Simulation summary

## CaPb$_2$SnTe$_4$ in P4/mmm, (001)-plane biaxial strain: -2.4%
r2SCAN meta-GGA results
volume per atom: 32.4 Å3/atom

## Sc2Si3Ge in R-3m
HISS results
volume per atom: 16.6 Å3/atom

## In$_2$BP$_3$ in I$\bar{4}$m2
DFT (PBEsol) results
compression modulus: 86 GPa

## B2 ruthenium aluminide in Pm$\bar{3}$m
rMS-RPBEl results
DOS near E$_F$ (about ±0.4 eV): 0.762 states/eV per atom

## Ba2BeN2 in I4/mmm
r2SCAN meta-GGA results
theoretical density: 5.069 g/cm3
average nearest-neighbor distance ⟨d$_{NN}$⟩: 2.004 angstrom
unit cell dimension a: 4.103 angstrom
lattice parameter c: 12.13 angstrom
avg. NN distance at the Ba site (5 neighbors): 2.872 angstrom

## ordered Hg$_{0.2}$Zn$_{0.8}$Te in Imm2
DFT (PBEsol) results
compression modulus: 48 GPa

## AgBGeO$_4$ in I$\bar{4}$
r2SCAN0 results
calculated electronic band gap: 4.66 eV

## PtAu$_2$Al in I$\bar{4}$m2
EAM (force field) results
lowest optical-branch frequency at the BZ center (negative for an imaginary mode): 86.74 cm⁻¹

## Ta$_2$NbSnS$_8$ in Pmm2, at the lattice parameters of Ta$_2$NbVS$_8$
r2SCAN+rVV10 results
DOS near E$_F$ (about ±0.4 eV): 0.466 states/eV per atom

## Cu$_2$ZnSiSe$_2$Te$_2$ in Fmm2, uniaxial strain ∥ [001]: +1%
HISS results
volume per atom: 23.9 Å3/atom

## potassium lanthanum sulfide in R$\bar{3}$m, ε = +3% along [1$\bar{1}$00], all other strain components zero
r2SCAN meta-GGA results
static dielectric constant: 12.8

## ordered CaIn$_{1.5}$Ga$_{0.5}$Te$_4$ in Pm
HSE06 hybrid DFT results
lowest optical-branch frequency at the BZ center (negative for an imaginary mode): 24.28 cm⁻¹

## ZnGa$_2$GeN$_4$ in I$\bar{4}$2m, (001)-plane biaxial strain: +4.5%
AK13 results
calculated electronic band gap: 1.99 eV
observed: unstrained ZnGa2GeN4 (alloy, P63mc): band gap 3.02 eV

## HfSc3Ta4Ga4 in I4mm, -1.5% uniaxial strain along [100]
DFT (PBEsol) results
DOS near E$_F$ (about ±0.4 eV): 0.765 states/eV per atom
ΔE vs. the undeformed cell: 3.557 meV atom⁻¹
stress along the uniaxial loading direction (positive for tension): -3.859 GPa

## BaMgTe$_2$ in Cmcm
HSE06 hybrid DFT results
enthalpy of formation: -1.49 eV per atom

## Ti$_4$SnN$_2$O in P$\bar{6}$m2
r2SCAN meta-GGA results
volume per atom: 12.0 Å3/atom

## Sr$_2$ZnBi$_2$ in Cmc2$_1$
vdW-DF-cx results
volume per atom: 32.8 Å3/atom

## MoF$_2$Cl$_2$ in P2/c, at 4.5 GPa
evGW@r2SCAN results
calculated electronic band gap: 3.04 eV

## Ag$_2$HgBr$_2$I$_2$ in P1, (010)-plane biaxial strain: +0.75%
AM05 results
volume per atom: 35.1 Å3/atom

## Mg2SeS in Pmc21
HSE06 hybrid DFT results
calculated electronic band gap: 4.04 eV

## ordered LaNiGe$_{0.5}$Si$_{0.5}$ in P$\bar{6}$m2
DFT (PBEsol) results
volume per atom: 20.2 Å3/atom

## Ga$_3$AlNP$_3$ in Pmm2
SCAN+rVV10 results
directional harmonic mean hole mass ⟨1/m$_h$*⟩⁻¹: 0.275 m0

## CaAg$_3$Ga$_2$ in Cmmm, (001)-plane biaxial strain: -2%
optB88-vdW results
DOS near E$_F$ (about ±0.2 eV): 0.334 states/eV per atom

## In$_2$Al$_2$N$_3$As in Pm, (001)-plane biaxial strain: -3%
PET-MAD-S 1.6 (machine-learned potential) results
ΔE vs. the undeformed cell: 19.46 meV atom⁻¹
mean in-plane stress σ$_∥$ (positive = tensile): -7.007 GPa

## H$_3$SBr in R3m, ε = +3% along [1$\bar{1}$00], all other strain components zero
r2SCAN+D3(BJ) results
remark: doubtful: it relaxed to a cell whose proportions differ from the given one's by over 8%
calculated electronic band gap: 4.76 eV

## wurtzite ZnTe in P63mc, +2.4% biaxial strain in the (10-10) plane
HSE06 hybrid DFT results
calculated electronic band gap: 1.95 eV
observed: ZnTe (P63mc): band gap 2.3 eV (nanostructure, micro-photoluminescence of single nanowires at room temperature)

## BaMgS$_2$O$_8$ in R$\bar{3}$, (10$\bar{1}$0)-plane biaxial strain: +1.2%
HSE06 hybrid DFT results
calculated electronic band gap: 8.04 eV

## ZrPtGa in P6$_3$/mmc, uniaxial strain ∥ [11$\bar{2}$0]: +0.75%
HSE06 hybrid DFT results
DOS near E$_F$ (about ±0.2 eV): 0.485 states/eV per atom
ΔE vs. the undeformed cell: 0.780 meV atom⁻¹
stress along the uniaxial loading direction (positive for tension): 1.668 GPa

## ordered Al$_{0.4}$In$_{0.2}$Ga$_{0.4}$As in Cm, (010)-plane biaxial strain: -1.2%
TPSS results
calculated electronic band gap: 0.99 eV

## TeBr$_3$ in Cm
optB88-vdW results
remark: without LO-TO splitting
maximum zone-center phonon frequency (no LO-TO splitting): 208 cm⁻¹

## TiPtSi in P6$_3$mc
HSE06 hybrid DFT results
remark: without LO-TO splitting
maximum zone-center phonon frequency (no LO-TO splitting): 347 cm⁻¹

## ordered AlAs$_{0.4}$Sb$_{0.6}$ in R$\bar{3}$m, (11$\bar{2}$0)-plane biaxial strain: -2%
PET-OMAD-S (machine-learned potential) results
volume per atom: 20.4 Å3/atom